With r2SCAN+U fit to orders, Monte Carlo, we obtain for BaMn2O3 in Immm a T_N from exchange constants fitted to spin-configuration energies of 130 K. In the lab, BaMn2O3 (Immm) shows a Néel temperature of 184 K (from the heat capacity, on a single crystal).
Calculations on CsK2Lu3O6 in Cmcm with hybrid DFT (HSE06) yield a formation energy from the elements of -2.8 eV atom⁻¹.
With DFT (r2SCAN), we obtain for Mg2Rh3Ga in P-3m1 a D_calc of 8.36 g/cm³, a formation energy with respect to competing phases of -8 meV/atom, a cohesive energy of 4.41 eV atom⁻¹ and a N(EF) of 0.36 per eV per atom.
Calculations on MgNiCo3O8 in R-3m with DFT (r2SCAN) yield a calculated band gap Eg of 0.0 eV.
With r2SCAN+rVV10, we obtain for B3O4Cl in P21 a formation energy from the elements of -2.3 eV atom⁻¹.
With DFT (r2SCAN), we obtain for TlBiOF2 in Pm a formation energy from the elements of -1.8 eV atom⁻¹.
With PBEsol+DMFT at 600 K with a fixed double counting, we obtain for YFe2H3 in R-3m (double counting: fixed, kelvin: 600) a smaller of the magnetic-ion shares of the valence and conduction band edge states in DMFT, taken as 0 when no gap exists or a wide band sets it of 0.0 % and a site-averaged persistent magnetic moment μ_Fe in DMFT of 1.7 Bohr magnetons.
With r2SCAN+rVV10, we obtain for LiScSe2 in Pm a D_calc of 4.26 g/cm³, a formation energy with respect to competing phases of 34 meV/atom and a cohesive energy of 4.61 eV atom⁻¹.
With DFT (PBE), we obtain for CuCr2S4 in P2/m an average volume per atom of 18 Å³ per atom. In experiments on CuCr2S4 (Fd-3m), the volume is 16.91 Å³/atom (diffraction).
Calculations on Sr2Sc2B2O5(BO3)2 in P-1 with hybrid DFT (HSE06) yield a calculated band gap Eg of 6.5 eV.
Calculations on NdMnReO6 in P21 with r2SCAN+U (remark: 4f moments left out) yield a largest atomic magnetic moment of 4.08 Bohr magnetons, a magnetisation μ0M of 0.00 T and an energy by which FM order is favored over the best competing order of -13 meV per magnetic atom.
Calculations on Rb3BiS3 in P213 with HSEsol yield an average volume per atom of 33 Å³ per atom.
Calculations on ScMgPtAu in F-43m with DFT (r2SCAN) yield a D_calc of 10.95 g/cm³, a formation energy with respect to competing phases of 15 meV/atom, a cohesive energy of 4.65 eV atom⁻¹ and a N(EF) of 0.45 per eV per atom.
With r2SCAN+U, we obtain for CuFeOF3 in C2 an average volume per atom of 11 Å³ per atom.
With DFT (r2SCAN), we obtain for InPaO4 in I41/a a formation energy from the elements of -3.0 eV atom⁻¹.
With DFT (PBE), we obtain for FeSb in P63/mmc a D_calc of 8.32 g/cm³, a formation energy with respect to competing phases of 24 meV/atom, a cohesive energy of 3.79 eV atom⁻¹ and a N(EF) of 0.72 per eV per atom. As measured, FeSb (P63/mmc) has a density of 8.05 g/cm³ (hexagonal, X-ray diffraction).
With r2SCAN+U, we obtain for perovskite-type CdVO3 a calculated lowest direct bandgap of 0.72 eV.
With DFT (PBE), we obtain for SrGaSnH in P3m1 a calculated lowest direct bandgap of 0.40 eV.
Calculations on CaLuMg2Ni8 in R3m with DFT (r2SCAN) yield an average volume per atom of 14 Å³ per atom.
With HSEsol, we obtain for KGaI4 in P21/c a calculated band gap Eg of 3.7 eV.
Calculations on Rb2BaBr4 in I-42d with r2SCAN+rVV10 yield a formation energy from the elements of -2.2 eV atom⁻¹.
Calculations on Co2WCl7 in P2/c with r2SCAN+U+rVV10 yield a D_calc of 3.52 g/cm³.
With DFT (r2SCAN), we obtain for LiY2CuGe2 in P21/m an incompressibility of 76 GPa.
Calculations on vacancy-ordered double perovskite Cs2PtCl6 with DFT (r2SCAN) yield an average volume per atom of 31 Å³ per atom. When it is measured, the volume is 29.41 Å³/atom (diffraction).